Q: What does vdW-DF-cx give for alpha-germanium monoselenide?
A: The volume is 22.4 Å³/atom.
Experiment gives it a volume of 22.91 Å³/atom (diffraction).

Task: estimate the r²SCAN+rVV10 result for the Ru-Al compound RuAl3 (P42/mnm, No. 136).
Answer: volume 17.2 Å³/atom

Q: What does DFT (r2SCAN) give for Fe6SiB2 (Immm, No. 71)?
A: The volume is 10.0 Å³/atom.

Task: estimate the r²SCAN+rVV10 result for the Ba-Tl compound BaTl8 (I4/mmm, No. 139).
Answer: volume 30.0 Å³/atom

Task: estimate the vdW-DF-cx result for HfTe3 (P21/m).
Answer: volume 28.0 Å³/atom

Q: What does DFT (r2SCAN) give for AgMg2AlSe4 (I-42m)?
A: The volume is 25.4 Å³/atom.

Q: What does DFT (r2SCAN) give for the Ba-Ag compound BaAg4 (C2/m, No. 12)?
A: The volume is 25.0 Å³/atom.

Q: What does DFT (r2SCAN) give for Li60Ta11AsO60 (C2/m, No. 12)?
A: The volume is 9.6 Å³/atom.

Task: estimate the DFT (r2SCAN) result for sodium platinum arsenide (Na2Pt2As) (C2/c, No. 15).
Answer: volume 20.0 Å³/atom

Q: What does r²SCANh give for BeCAs2 (I-42d, No. 122)?
A: The volume is 14.2 Å³/atom.

Q: What does r²SCAN+rVV10 give for LuBeGe (P-6m2)?
A: The volume is 16.6 Å³/atom.

Task: estimate the r²SCANh result for Bi8Cd16NbSb7O48 (R3, No. 146).
Answer: volume 13.7 Å³/atom

Task: estimate the r²SCAN+rVV10 result for sulphotsumoite (Bi3Te2S).
Answer: volume 32.4 Å³/atom

Q: What does r²SCAN+rVV10 give for LiCa3Sn3 (C2/m)?
A: The volume is 27.8 Å³/atom.

Q: What does DFT (r2SCAN) give for bismuth platinum oxide (BiPt2O4) (P-1, No. 2)?
A: The volume is 13.2 Å³/atom.

Q: What does r²SCAN+rVV10 give for Pb2Bi2Se5 (Pnma)?
A: The volume is 29.5 Å³/atom.

Task: estimate the DFT (r2SCAN) result for ZrIn3 (I4/mmm).
Answer: volume 22.3 Å³/atom

Task: estimate the DFT (r2SCAN) result for magnesium indium tin oxide (MgIn14SnO24) (P-1, No. 2).
Answer: volume 12.9 Å³/atom

Q: What does DFT (r2SCAN) give for the Nd-Mg-Ga compound NdMg2Ga4 (Immm, No. 71)?
A: The volume is 21.2 Å³/atom.

Task: estimate the r²SCAN+rVV10 result for PdIn32As7P24 (Cm, No. 8).
Answer: volume 26.1 Å³/atom

Task: estimate the DFT (r2SCAN) result for the Hf-Tc-Ru compound Hf2TcRu (Fm-3m, No. 225) (without spin polarization).
Answer: volume 16.9 Å³/atom

Task: estimate the DFT (r2SCAN) result for MnP-type iridium monosilicide (Pnma, No. 62).
Answer: volume 14.1 Å³/atom
In experiments on it, the volume is 13.99 Å³/atom (diffraction).

Task: estimate the DFT (r2SCAN) result for LiMn3O6 (Cm).
Answer: volume 9.5 Å³/atom

Q: What does HSEsol give for Pb7CdSn8Te16 (Cm)?
A: The volume is 31.8 Å³/atom.

Task: estimate the DFT (r2SCAN) result for HfOS (hafnium oxysulfide) (P213, No. 198).
Answer: volume 15.2 Å³/atom

Task: estimate the HSE06+D3 result for CdP2 (Pna21).
Answer: volume 22.4 Å³/atom
Measurements on CdP2 (Pna21) find a volume of 23.07 Å³/atom (diffraction).

Task: estimate the DFT (r2SCAN) result for Zr (Fm-3m).
Answer: volume 23.3 Å³/atom
When Zr (Im-3m) is measured, the volume is 23.72 Å³/atom (diffraction).

Task: estimate the DFT (r2SCAN) result for the La-Ag-Ga compound LaAg2Ga3 (P6/mmm, No. 191).
Answer: volume 19.8 Å³/atom

Q: What does r²SCAN+rVV10 give for neodymium tin telluride (Nd5SnTe5) (C2/m, No. 12)?
A: The volume is 34.5 Å³/atom.

Q: What does r²SCAN+rVV10 give for Y3PTe3 (P21/m)?
A: The volume is 30.5 Å³/atom.

Q: What does DFT (r2SCAN) give for zirconium rhenium silicide (ZrReSi) (P-62m, No. 189)?
A: The volume is 16.0 Å³/atom.

Task: estimate the DFT (r2SCAN) result for hafnium germanide (Hf3Ge2) (P4/mbm, No. 127).
Answer: volume 18.8 Å³/atom